crystal  space group  measured  method  result
Co3Au3Sn2 intermetallic  P-6m2  -  PET-OMat-S (machine-learned potential)  G_Hill 18.93 GPa; E_VRH 53.72 GPa; elastic stiffness coefficient c11 115.7 GPa; elastic stiffness coefficient c12 104.7 GPa; elastic stiffness coefficient c13 97.94 GPa; elastic stiffness coefficient c33 177.3 GPa
Al5 N3 P2  R-3m  -  PET-OMat-S (machine-learned potential)  G_Hill 75.89 GPa; E_VRH 197.0 GPa; elastic stiffness coefficient c11 238.7 GPa; elastic stiffness coefficient c12 136.8 GPa; elastic stiffness coefficient c13 90.01 GPa; elastic stiffness coefficient c33 358.4 GPa
MgZnW2O8 (magnesium zinc tungsten oxide)  P2  -  MACE-MPA-0 (machine-learned potential)  G_Hill 60.26 GPa; E_VRH 156.7 GPa; Poisson's ratio (Voigt–Reuss–Hill average) 0.300; polycrystalline longitudinal sound velocity 5.486 km s⁻¹; isotropic aggregate VS 2.932 km s⁻¹; Debye temperature from elastic wave velocities 431.3 K
ZnPbS2  R-3m  -  PET-OMat-S (machine-learned potential)  G_Hill 10.03 GPa; E_VRH 28.58 GPa; elastic stiffness coefficient c11 76.60 GPa; elastic stiffness coefficient c12 60.03 GPa; elastic stiffness coefficient c13 46.59 GPa; elastic stiffness coefficient c33 110.0 GPa
ScGaN2  P3m1  -  PBE  G_Hill 58.30 GPa; E_VRH 154.3 GPa; elastic stiffness coefficient c11 242.3 GPa; elastic stiffness coefficient c12 106.3 GPa; elastic stiffness coefficient c13 105.5 GPa
Mg1 Se1 Sn1 Te1  P4/mmm  -  PET-MAD-S 1.6 (machine-learned potential)  G_Hill 28.99 GPa; E_VRH 72.57 GPa; elastic stiffness coefficient c11 92.44 GPa; elastic stiffness coefficient c12 45.07 GPa; elastic stiffness coefficient c13 16.71 GPa; elastic stiffness coefficient c33 98.61 GPa
Br1 Cl2 Cs3 I1 Rb1  P4/mmm  -  PET-OMat-S (machine-learned potential)  G_Hill 5.27 GPa; E_VRH 13.43 GPa; elastic stiffness coefficient c11 22.66 GPa; elastic stiffness coefficient c12 3.17 GPa; elastic stiffness coefficient c13 3.49 GPa; elastic stiffness coefficient c33 24.14 GPa
Hf2Ti5N7  Immm  -  GFN1-xTB (tight binding)  G_Hill 105.7 GPa; E_VRH 272.3 GPa; Poisson's ratio (Voigt–Reuss–Hill average) 0.288; polycrystalline longitudinal sound velocity 6.406 km s⁻¹; isotropic aggregate VS 3.492 km s⁻¹; Debye temperature from elastic wave velocities 547.5 K
ordered Mg0.5Zn0.5Se  P3m1  -  PET-OMAD-S+D3(BJ) (machine-learned potential)  G_Hill 16.43 GPa; E_VRH 44.90 GPa; elastic stiffness coefficient c11 80.23 GPa; elastic stiffness coefficient c12 46.72 GPa; elastic stiffness coefficient c13 38.54 GPa; elastic stiffness coefficient c33 97.13 GPa
ordered Ta0.5Nb0.5N  Imm2  -  PET-OMAD-S (machine-learned potential)  G_Hill 196.2 GPa; E_VRH 485.4 GPa; Poisson's ratio (Voigt–Reuss–Hill average) 0.237; polycrystalline longitudinal sound velocity 6.958 km s⁻¹; isotropic aggregate VS 4.084 km s⁻¹; Debye temperature from elastic wave velocities 612.5 K
zinc-blende CdSe  F-43m  CdSe (F-43m): Young's modulus = 53 GPa (film, on GaSb (211)B substrate, nanoindentation); CdSe (P63mc): shear modulus = 15.29 GPa (polycrystal, 295 K, from pulse-echo speeds of sound)  PET-OMAD-S (machine-learned potential)  G_Hill 14.54 GPa; E_VRH 39.85 GPa; elastic stiffness coefficient c11 62.04 GPa; elastic stiffness coefficient c12 45.66 GPa; elastic stiffness coefficient c44 21.35 GPa
cubic perovskite caesium manganese fluoride  -  -  CHGNet 0.3.0 (machine-learned potential)  G_Hill 21.88 GPa; E_VRH 58.93 GPa; Poisson's ratio (Voigt–Reuss–Hill average) 0.346; polycrystalline longitudinal sound velocity 4.383 km s⁻¹; isotropic aggregate VS 2.124 km s⁻¹; Debye temperature from elastic wave velocities 277.7 K
Cs4SnS4 (cesium tin sulfide)  P-43m  -  PBEsol  G_Hill 7.12 GPa; E_VRH 18.44 GPa; elastic stiffness coefficient c11 26.94 GPa; elastic stiffness coefficient c12 9.00 GPa; elastic stiffness coefficient c44 6.10 GPa
ordered AlP0.5Sb0.5  R3m  -  PET-OMat-S (machine-learned potential)  G_Hill 31.36 GPa; E_VRH 80.01 GPa; elastic stiffness coefficient c11 104.7 GPa; elastic stiffness coefficient c12 35.65 GPa; elastic stiffness coefficient c13 33.26 GPa; elastic stiffness coefficient c33 122.8 GPa
CaLaBi2O6 (calcium lanthanum bismuth oxide)  Fm-3m  -  PBE  G_Hill 40.27 GPa; E_VRH 107.9 GPa; elastic stiffness coefficient c11 229.8 GPa; elastic stiffness coefficient c12 53.80 GPa; elastic stiffness coefficient c44 22.39 GPa; Poisson's ratio (Voigt–Reuss–Hill average) 0.340
FePtNi2  R-3m  -  EAM (force field)  G_Hill 51.85 GPa; E_VRH 140.6 GPa; elastic stiffness coefficient c11 257.1 GPa; elastic stiffness coefficient c12 132.9 GPa; elastic stiffness coefficient c13 102.7 GPa; elastic stiffness coefficient c33 268.9 GPa
YInN2  P4/mmm  -  PET-MAD-S 1.6 (machine-learned potential)  G_Hill 107.2 GPa; E_VRH 263.2 GPa; elastic stiffness coefficient c11 321.5 GPa; elastic stiffness coefficient c12 73.04 GPa; elastic stiffness coefficient c13 91.17 GPa; elastic stiffness coefficient c33 297.9 GPa
cubic perovskite barium metastannate  -  shear modulus = 99.9 GPa (cubic, ceramic), Young's modulus = 244 GPa (ceramic, 298 K, 95% dense), Poisson's ratio = 0.22 (ceramic, 298 K, 95% dense, derived from measured E and G)  MACE-MPA-0 (machine-learned potential)  G_Hill 83.01 GPa; E_VRH 206.1 GPa; elastic stiffness coefficient c11 246.6 GPa; elastic stiffness coefficient c12 76.04 GPa; elastic stiffness coefficient c44 81.51 GPa; Poisson's ratio (Voigt–Reuss–Hill average) 0.241
Ba2PbMoO6  P4/mmm  -  MACE-MPA-0 (machine-learned potential)  G_Hill 53.35 GPa; E_VRH 135.1 GPa; elastic stiffness coefficient c11 186.5 GPa; elastic stiffness coefficient c12 63.21 GPa; elastic stiffness coefficient c13 50.03 GPa; elastic stiffness coefficient c33 167.8 GPa
zirconium orthogermanate  I-4m2  -  PBEsol  G_Hill 54.61 GPa; E_VRH 148.8 GPa; elastic stiffness coefficient c11 307.4 GPa; elastic stiffness coefficient c12 100.1 GPa; elastic stiffness coefficient c13 136.7 GPa
Hf5TaN6 (hafnium tantalum nitride)  Amm2  -  SevenNet-0 (machine-learned potential)  G_Hill 110.9 GPa; E_VRH 296.1 GPa; Poisson's ratio (Voigt–Reuss–Hill average) 0.335; polycrystalline longitudinal sound velocity 5.668 km s⁻¹; isotropic aggregate VS 2.826 km s⁻¹; Debye temperature from elastic wave velocities 417.9 K
BaSc2Zr intermetallic  P-6m2  -  PET-OMat-S (machine-learned potential)  G_Hill 11.39 GPa; E_VRH 30.99 GPa; elastic stiffness coefficient c11 68.73 GPa; elastic stiffness coefficient c12 33.81 GPa; elastic stiffness coefficient c13 17.33 GPa; elastic stiffness coefficient c33 61.75 GPa
Ru2GeSi  P21/m  -  PET-OMat-S (machine-learned potential)  G_Hill 87.89 GPa; E_VRH 228.9 GPa; Poisson's ratio (Voigt–Reuss–Hill average) 0.302; polycrystalline longitudinal sound velocity 5.943 km s⁻¹; isotropic aggregate VS 3.165 km s⁻¹; Debye temperature from elastic wave velocities 433.4 K
Ge1 Si2 Ti3 V3  P-62m  -  PET-OMat-S (machine-learned potential)  G_Hill 70.02 GPa; E_VRH 182.8 GPa; elastic stiffness coefficient c11 258.9 GPa; elastic stiffness coefficient c12 114.9 GPa; elastic stiffness coefficient c13 124.0 GPa; elastic stiffness coefficient c33 183.0 GPa